PBEsol run on Sc2InGaO6 (space group P-3m1), -1.6% biaxial strain in the (0001) plane finished: volume = 11.8 Å³/atom
r2SCAN run on TaWMo2As4 (space group Pmm2) finished: volume = 16.5 Å³/atom
WC run on LiMg2Pd (space group Fm-3m) finished: volume = 16.7 Å³/atom
PBEsol run on ordered ZnSe0.5S0.5 (space group P-4m2), under biaxial strain of -1% in the (001) plane finished: volume = 20.6 Å³/atom
PBEsol run on CuAu-ordered GaAs0.5P0.5 finished: volume = 21.3 Å³/atom
MACE-MPA-0 (machine-learned potential) run on NbRuCN (space group P3m1) finished: volume = 11.1 Å³/atom
r²SCAN+rVV10 run on WO3 (space group P4/nmm) finished: volume = 13.9 Å³/atom; vs experimental value: volume 13.83 Å³/atom (diffraction)
LAK run on zinc-blende Si0.5Ge0.5 finished: volume = 22.1 Å³/atom
PET-OMAD-S (machine-learned potential) run on Na2TaNbS6 (space group P4/m), at 6 GPa finished: volume = 19.0 Å³/atom
MACE-MPA-0 (machine-learned potential) run on ordered W0.5Mo0.5Co3 (space group P-6m2), uniaxially strained by -1% along [11-20] finished: volume = 11.5 Å³/atom
PBE run on GaSb (space group P4/mmm), at 6 GPa finished: volume = 22.4 Å³/atom
AM05 run on GeSiCSn (space group Pmm2) finished: volume = 18.0 Å³/atom
PBEsol run on ordered HgS0.5Se0.25Te0.25 (space group P1), P1 ordering, 50% unlike pairs finished: volume = 28.5 Å³/atom
GFN1-xTB (tight binding) run on NaCl-type InP finished: volume = 20.1 Å³/atom; vs experimental value: InP (F-43m): volume 25.41 Å³/atom (diffraction)
PBEsol run on Pt3PdSi4 (space group Pm), under biaxial strain of +1.2% in the (100) plane finished: volume = 15.0 Å³/atom
SevenNet-l3i5 (machine-learned potential) run on Ti2Rh5Ni2Al5 (space group P4mm) finished: volume = 13.6 Å³/atom
PBE+D3 run on alpha-NaAlO2, under biaxial strain of -2.4% in the (0001) plane finished: volume = 9.1 Å³/atom
PBEsol run on rhombohedral CsGeI3 finished: volume = 41.5 Å³/atom; vs experimental value: volume 42.79 Å³/atom (293 K, diffraction)
PBEsol run on BeSnCTe (space group I212121), at 3 GPa finished: volume = 18.4 Å³/atom
r²SCAN+D3(BJ) run on WMoS2Se2 (space group Cm), +0.75% biaxial strain in the (100) plane finished: volume = 19.5 Å³/atom
MACE-MPA-0+D3(BJ) (machine-learned potential) run on MgCd3Zn2O6 (space group P3m1) finished: volume = 14.2 Å³/atom
PET-MAD-S 1.6 (machine-learned potential) run on Ca3Hf3Ge2C2 (space group P-4m2) finished: volume = 19.5 Å³/atom
PBEsol run on Tl2Cu2SnS4 (space group Ibam), under biaxial strain of -1.2% in the (100) plane finished: volume = 21.7 Å³/atom; vs experimental value: unstrained Tl2Cu2SnS4 (Ibam): volume 22.58 Å³/atom (175 K, diffraction)
PBE run on PdPtGeSi (space group Pm) finished: volume = 16.0 Å³/atom
LDA run on GeSi2 (space group C2/m), uniaxially strained by +3% along [100] finished: volume = 20.6 Å³/atom
PET-OMAD-S (machine-learned potential) run on ordered Ga0.75Al0.25As (space group Pmm2), under biaxial strain of -2% in the (100) plane finished: volume = 22.2 Å³/atom
r2SCAN run on rhombohedral Sb (space group R-3m) finished: volume = 31.5 Å³/atom; vs experimental value: volume 30.14 Å³/atom (diffraction)
PBE run on HoNi8Ge3 (space group C2/c) finished: volume = 12.9 Å³/atom
AM05 run on rock-salt HfC (space group Fm-3m) finished: volume = 12.2 Å³/atom
rigid-ion Morse (force field) run on ordered Mg0.5Zn0.5SnO3 (space group R3), under biaxial strain of +1% in the (11-20) plane finished: volume = 11.5 Å³/atom
r²SCAN+D3(BJ) run on ordered AlSe0.75S0.25 (space group P3m1), under biaxial strain of +2.4% in the (0001) plane finished: volume = 24.9 Å³/atom
PBE run on Cd2SeS (space group Pmn21), +1% biaxial strain in the (001) plane finished: volume = 28.0 Å³/atom